- Ta3MoC4 in I4/mmm, No. 139: rVV10 (remark: doubtful: it includes the strain energy of another functional's geometry) E_f -0.36 eV/atom
- CClN in I4mm, at 4 GPa: optB88-vdW lowest optical phonon frequency at Γ (imaginary shown as negative) 206.3 1/cm
- Ti2FeNi9 in P4/mmm, No. 123: r2SCAN meta-GGA electronic DOS in a window of about ±0.4 eV centered on the Fermi energy 0.419 states/eV per atom, spin polarization P close to the Fermi level -42.91 %, largest atomic spin magnetic moment 3.336 Bohr magnetons
- α-CF4 in C2/c, No. 15, at 1.5 GPa: PET-OMat-S+D3(BJ) (machine-learned potential) volume 12.0 Å^3/atom [experiment: CF4 (C2/c) at ambient pressure: volume 13.28 Å³/atom (diffraction)]